{"formula": "ErNi2B2", "sg": "C2/c", "xc": "PBE", "V/N [Å^3/atom]": 12.2}
{"formula": "LaOSe", "sg": "Cmce", "xc": "HSE06+D3", "V/N [Å^3/atom]": 20.0}
{"formula": "LaLi2As2", "sg": "P4/nmm", "xc": "r2SCAN+rVV10", "V/N [Å^3/atom]": 19.3}
{"formula": "RhZr2H4", "sg": "I4/mcm", "xc": "r²SCAN", "V/N [Å^3/atom]": 9.3}
{"formula": "rock-salt BaTe", "sg": "Fm-3m", "xc": "r2SCAN+rVV10", "V/N [Å^3/atom]": 43.2, "expt.": "volume 42.62 Å³/atom (diffraction)"}
{"formula": "MnSbTe", "sg": "P2_13", "xc": "r²SCAN", "V/N [Å^3/atom]": 26.4}
{"formula": "β-Pt2Si", "xc": "r²SCAN", "V/N [Å^3/atom]": 14.6, "expt.": "Pt2Si (I4/mmm): volume 15.49 Å³/atom (diffraction)"}
{"formula": "LuHf2TaO8", "sg": "P1", "xc": "r2SCANh", "V/N [Å^3/atom]": 11.1}